## Cr3Fe2N (P41212)
r2SCAN results
shear modulus μ: 97.1 GPa
Young modulus: 233 GPa
transverse contraction ratio: 0.20
density: 7.02 g/cc
inverse volume compressibility: 130 GPa
universal anisotropic index: 0.36

## La3Au4In7 (C2/m)
r2SCAN results
shear modulus μ: 35.1 GPa
Young modulus: 91.6 GPa
transverse contraction ratio: 0.30
density: 9.78 g/cc
inverse volume compressibility: 77.7 GPa
universal anisotropic index: 0.31

## Zr$_{2}$Co$_{3}$Al (P6$_{3}$/mmc)
r2SCAN results
shear modulus μ: 52.0 GPa
Young modulus: 138 GPa
transverse contraction ratio: 0.33
density: 7.37 g/cc
inverse volume compressibility: 134 GPa
universal anisotropic index: 2.0

## Sr$_{4}$Ag$_{3}$Au (Pmm2)
r2SCAN results
shear modulus μ: 15.7 GPa
Young modulus: 40.6 GPa
transverse contraction ratio: 0.29
density: 5.83 g/cc
inverse volume compressibility: 32.6 GPa
universal anisotropic index: 0.23

## Nb$_{5}$Rh (Cmmm)
r2SCAN results
shear modulus μ: 61.5 GPa
Young modulus: 167 GPa
transverse contraction ratio: 0.36
density: 9.14 g/cc
inverse volume compressibility: 196 GPa
universal anisotropic index: 0.45

## Zr$_{3}$RhPd$_{2}$Zn$_{3}$ (P$\bar{6}$2m)
r2SCAN results
shear modulus μ: 40.5 GPa
Young modulus: 111 GPa
transverse contraction ratio: 0.37
density: 8.54 g/cc
inverse volume compressibility: 137 GPa
universal anisotropic index: 0.64

## Zr$_{4}$Au$_{3}$ (I4/mmm)
r2SCAN results
shear modulus μ: 53.2 GPa
Young modulus: 141 GPa
transverse contraction ratio: 0.32
density: 11.1 g/cc
inverse volume compressibility: 130 GPa
universal anisotropic index: 0.56

## MnIrGe (P$\bar{6}$2m)
r2SCAN results
shear modulus μ: 72.5 GPa
Young modulus: 191 GPa
transverse contraction ratio: 0.32
density: 11.8 g/cc
inverse volume compressibility: 175 GPa
universal anisotropic index: 0.06

## Sc9C2Bi3 (P-3m1)
r2SCAN results
shear modulus μ: 45.5 GPa
Young modulus: 116 GPa
transverse contraction ratio: 0.27
density: 6.15 g/cc
inverse volume compressibility: 83.8 GPa
universal anisotropic index: 0.46

## Nb2Pt9Zn (P4/mmm)
r2SCAN results
shear modulus μ: 103 GPa
Young modulus: 271 GPa
transverse contraction ratio: 0.32
density: 18 g/cc
inverse volume compressibility: 252 GPa
universal anisotropic index: 0.28

## Mn2WO5 (C2/c)
r2SCAN+U results
shear modulus μ: 49.8 GPa
Young modulus: 134 GPa
transverse contraction ratio: 0.35
density: 6.54 g/cc
inverse volume compressibility: 147 GPa
universal anisotropic index: 0.74

## Cr$_{2}$(CN$_{2}$)$_{3}$ (R$\bar{3}$c)
r2SCAN results
shear modulus μ: 47.8 GPa
Young modulus: 125 GPa
transverse contraction ratio: 0.31
density: 3.05 g/cc
inverse volume compressibility: 90.2 GPa
universal anisotropic index: 2.2

## Y$_{3}$RhZn$_{2}$ (Cmmm)
r2SCAN results
shear modulus μ: 36.1 GPa
Young modulus: 93.8 GPa
transverse contraction ratio: 0.30
density: 6.40 g/cc
inverse volume compressibility: 78.2 GPa
universal anisotropic index: 0.04

## La$_{2}$Pd$_{4}$AgGe$_{3}$ (P$\bar{4}$m2)
r2SCAN results
shear modulus μ: 23.3 GPa
Young modulus: 65.4 GPa
transverse contraction ratio: 0.40
density: 8.62 g/cc
inverse volume compressibility: 113 GPa
universal anisotropic index: 1.7

## SrRu$_{2}$C$_{2}$ (Fddd)
r2SCAN results
shear modulus μ: 72.5 GPa
Young modulus: 193 GPa
transverse contraction ratio: 0.33
density: 7.42 g/cc
inverse volume compressibility: 194 GPa
universal anisotropic index: 0.48

## CaY$_{3}$Ti$_{4}$O$_{12}$ (P1)
r2SCAN+U results
shear modulus μ: 85.2 GPa
Young modulus: 221 GPa
transverse contraction ratio: 0.30
density: 4.96 g/cc
inverse volume compressibility: 181 GPa
universal anisotropic index: 0.11

## LaMg$_{2}$Au$_{2}$Ge$_{2}$ (R$\bar{3}$m)
r2SCAN results
shear modulus μ: 39.4 GPa
Young modulus: 102 GPa
transverse contraction ratio: 0.30
density: 8.50 g/cc
inverse volume compressibility: 81.5 GPa
universal anisotropic index: 3.6

## Y$_{4}$Mg$_{3}$Rh$_{2}$ (P2/m)
r2SCAN results
shear modulus μ: 24.5 GPa
Young modulus: 63.3 GPa
transverse contraction ratio: 0.29
density: 4.70 g/cc
inverse volume compressibility: 50.6 GPa
universal anisotropic index: 0.43

## Pd$_{4}$CuAg$_{4}$ (I4/mmm)
r2SCAN results
shear modulus μ: 45.1 GPa
Young modulus: 122 GPa
transverse contraction ratio: 0.36
density: 10.9 g/cc
inverse volume compressibility: 142 GPa
universal anisotropic index: 1.3

## Sr2CoGaN (P4/mmm)
r2SCAN results
shear modulus μ: 35.1 GPa
Young modulus: 88.0 GPa
transverse contraction ratio: 0.25
density: 4.86 g/cc
inverse volume compressibility: 55.9 GPa
universal anisotropic index: 1.5

## Ti$_{3}$Ru$_{2}$Pd (P4/mmm)
r2SCAN results
shear modulus μ: 66.2 GPa
Young modulus: 179 GPa
transverse contraction ratio: 0.35
density: 8.45 g/cc
inverse volume compressibility: 200 GPa
universal anisotropic index: 1.2

## V$_{2}$MnB$_{2}$ (Immm)
r2SCAN results
shear modulus μ: 188 GPa
Young modulus: 439 GPa
transverse contraction ratio: 0.17
density: 6.20 g/cc
inverse volume compressibility: 218 GPa
universal anisotropic index: 0.33

## Ti$_{4}$SbN$_{2}$S (P$\bar{6}$m2)
r2SCAN results
shear modulus μ: 89.4 GPa
Young modulus: 229 GPa
transverse contraction ratio: 0.28
density: 5.82 g/cc
inverse volume compressibility: 172 GPa
universal anisotropic index: 0.28

## La$_{3}$Ni$_{2}$PtSn$_{3}$ (P$\bar{6}$2m)
r2SCAN results
shear modulus μ: 46.3 GPa
Young modulus: 119 GPa
transverse contraction ratio: 0.28
density: 8.78 g/cc
inverse volume compressibility: 89.3 GPa
universal anisotropic index: 0.20

## KCu4Se3 (P4/mmm)
r2SCAN results
shear modulus μ: 16.3 GPa
Young modulus: 43.7 GPa
transverse contraction ratio: 0.34
density: 5.67 g/cc
inverse volume compressibility: 45.6 GPa
universal anisotropic index: 0.75
measured: shear modulus = 13 GPa (polycrystal, from ultrasonic sound velocities)

## Ti$_{3}$N$_{2}$S (P6$_{3}$/mmc)
r2SCAN results
shear modulus μ: 158 GPa
Young modulus: 383 GPa
transverse contraction ratio: 0.22
density: 5.08 g/cc
inverse volume compressibility: 225 GPa
universal anisotropic index: 0.10

## SrMnN$_{2}$ (P2$_{1}$/c)
r2SCAN results
shear modulus μ: 27.6 GPa
Young modulus: 75.2 GPa
transverse contraction ratio: 0.36
density: 4.91 g/cc
inverse volume compressibility: 89.6 GPa
universal anisotropic index: 1.7

## La$_{6}$P$_{5}$F (C2/m)
r2SCAN+rVV10 results
shear modulus μ: 42.6 GPa
Young modulus: 107 GPa
transverse contraction ratio: 0.25
density: 5.31 g/cc
inverse volume compressibility: 72.1 GPa
universal anisotropic index: 0.69

## Sc$_{2}$CoAuGa$_{4}$ (Amm2)
r2SCAN results
shear modulus μ: 57.0 GPa
Young modulus: 147 GPa
transverse contraction ratio: 0.29
density: 7.88 g/cc
inverse volume compressibility: 115 GPa
universal anisotropic index: 0.89

## MgZrAl (P$\bar{6}$2m)
r2SCAN results
shear modulus μ: 66.6 GPa
Young modulus: 159 GPa
transverse contraction ratio: 0.19
density: 3.97 g/cc
inverse volume compressibility: 86.3 GPa
universal anisotropic index: 0.43

## Ti3InN (Pm-3m)
r2SCAN results
shear modulus μ: 68.6 GPa
Young modulus: 179 GPa
transverse contraction ratio: 0.31
density: 6.13 g/cc
inverse volume compressibility: 154 GPa
universal anisotropic index: 0.02
measured: density = 6.15 g/cm³ (cubic, X-ray density)

## CaFe4B4 (P42/n)
r2SCAN results
shear modulus μ: 126 GPa
Young modulus: 298 GPa
transverse contraction ratio: 0.18
density: 5.35 g/cc
inverse volume compressibility: 156 GPa
universal anisotropic index: 0.33